Simulation summary

When bismuth tetroxide (space group #15) is calculated with HSE06, the largest principal value of the lattice thermal conductivity tensor at 300 K (HSE06, phonon BTE) is 5.42 W/m·K.
We ran HSE06 on LBGO (space group #144) and found that its largest principal value of the lattice thermal conductivity tensor at 300 K (HSE06, phonon BTE) is 4.86 W/m·K.
We ran HSE06 on chalcopyrite silver aluminum disulfide (temperature: 300) and found that its largest principal value of the lattice thermal conductivity tensor at 300 K (HSE06, phonon BTE) is 1.48 W/m·K, its mean phonon thermal conductivity κ<sub>ph</sub> at 300 K for isotopically pure material (Boltzmann transport, HSE06) is 1.44 W/m·K, its relative contribution of four-phonon processes to the scattering of heat-carrying modes at 300 K, from the Boltzmann transport equation with HSE06 is 28.7 %, its phonon mean free path at 50% cumulative lattice thermal conductivity at 300 K (BTE, HSE06) is 26.3 nm, its κ<sub>L</sub> along a at 300 K (HSE06, BTE) is 1.48 W/m·K and its lattice thermal conductivity along the b axis at 300 K from the Boltzmann transport equation with HSE06 is 1.48 W/m·K.
When CuGaS2 (I-42d) is measured, the thermal conductivity is 9.3 W/(m K) (295 K). When chalcopyrite copper gallium disulfide (temperature: 300) is calculated with HSE06, the largest principal value of the lattice thermal conductivity tensor at 300 K (HSE06, phonon BTE) is 10.18 W/m·K, the mean phonon thermal conductivity κ<sub>ph</sub> at 300 K for isotopically pure material (Boltzmann transport, HSE06) is 9.44 W/m·K, the relative contribution of four-phonon processes to the scattering of heat-carrying modes at 300 K, from the Boltzmann transport equation with HSE06 is 13.7 %, the phonon mean free path at 50% cumulative lattice thermal conductivity at 300 K (BTE, HSE06) is 189.5 nm, the κ<sub>L</sub> along a at 300 K (HSE06, BTE) is 8.99 W/m·K and the lattice thermal conductivity along the b axis at 300 K from the Boltzmann transport equation with HSE06 is 8.99 W/m·K.